{"compound": "NbHf3B8", "space_group": "P6/mmm", "method": "GGA-PBEsol", "mass density [g/cm³]": 10.35, "average nearest-neighbor distance ⟨dNN⟩ [Å]": 2.022, "lattice parameter a [Å]": 6.228, "c [Å]": 3.414, "mean interatomic distance between hafnium and its 12 nearest neighbouring atoms [Å]": 2.481, "mean interatomic distance between niobium and its 12 nearest neighbouring atoms [Å]": 2.473}
{"compound": "ZnTe", "space_group": "F-43m", "method": "GGA-PBEsol", "mass density [g/cm³]": 5.726, "average nearest-neighbor distance ⟨dNN⟩ [Å]": 2.629, "lattice parameter a [Å]": 6.072, "average of the 4 shortest interatomic distances from the Te site [Å]": 2.629, "experiment": "density 5.639 g/cm³ (zincblende), a = 6.104 Å (300 K)"}
{"compound": "ordered Cs0.75Rb0.25F", "space_group": "Pm-3m", "method": "GGA-PBEsol", "mass density [g/cm³]": 4.562, "average nearest-neighbor distance ⟨dNN⟩ [Å]": 2.943, "lattice parameter a [Å]": 5.886, "mean interatomic distance between cesium and its 6 nearest neighbouring atoms [Å]": 2.943, "mean interatomic distance between rubidium and its 6 nearest neighbouring atoms [Å]": 2.943}
{"compound": "MoTa", "space_group": "P4/nmm", "system": "(4,4) superlattice", "method": "GGA-PBEsol", "mass density [g/cm³]": 14.02, "average nearest-neighbor distance ⟨dNN⟩ [Å]": 2.753, "lattice parameter a [Å]": 3.182, "c [Å]": 12.96, "mean interatomic distance between molybdenum and its 8 nearest neighbouring atoms [Å]": 2.737, "mean interatomic distance between tantalum and its 8 nearest neighbouring atoms [Å]": 2.809}
{"compound": "galena (PbS)", "space_group": "Fm-3m", "method": "GGA-PBEsol", "mass density [g/cm³]": 7.732, "average nearest-neighbor distance ⟨dNN⟩ [Å]": 2.951, "lattice parameter a [Å]": 5.901, "average of the 6 shortest interatomic distances from the Pb site [Å]": 2.951, "experiment": "density 7.61 g/cm³ (298 K), a = 5.936 Å (galena)"}
{"compound": "BaSi (barium monosilicide)", "space_group": "Cmcm", "method": "GGA-PBEsol", "mass density [g/cm³]": 4.573, "average nearest-neighbor distance ⟨dNN⟩ [Å]": 2.910, "lattice parameter a [Å]": 4.950, "unit cell dimension b [Å]": 11.89, "c [Å]": 4.081, "average of the 15 shortest interatomic distances from the Ba site [Å]": 3.758, "experiment": "density 4.433 g/cm³ (X-ray), a = 5.028, b = 11.929, c = 4.131 Å (diffraction, on the paper's own axes)"}
{"compound": "rutile hafnium oxide", "method": "GGA-PBEsol", "mass density [g/cm³]": 9.339, "average nearest-neighbor distance ⟨dNN⟩ [Å]": 2.084, "lattice parameter a [Å]": 4.826, "c [Å]": 3.214, "average of the 6 shortest interatomic distances from the Hf site [Å]": 2.085, "experiment": "HfO2 (phase not stated): density 10.108 g/cm³ (X-ray diffraction)"}
{"compound": "PbSrTe2", "space_group": "P4/mmm", "method": "GGA-PBEsol", "mass density [g/cm³]": 6.532, "average nearest-neighbor distance ⟨dNN⟩ [Å]": 3.265, "mean interatomic distance between strontium and its 6 nearest neighbouring atoms [Å]": 3.270, "mean interatomic distance between lead and its 6 nearest neighbouring atoms [Å]": 3.270}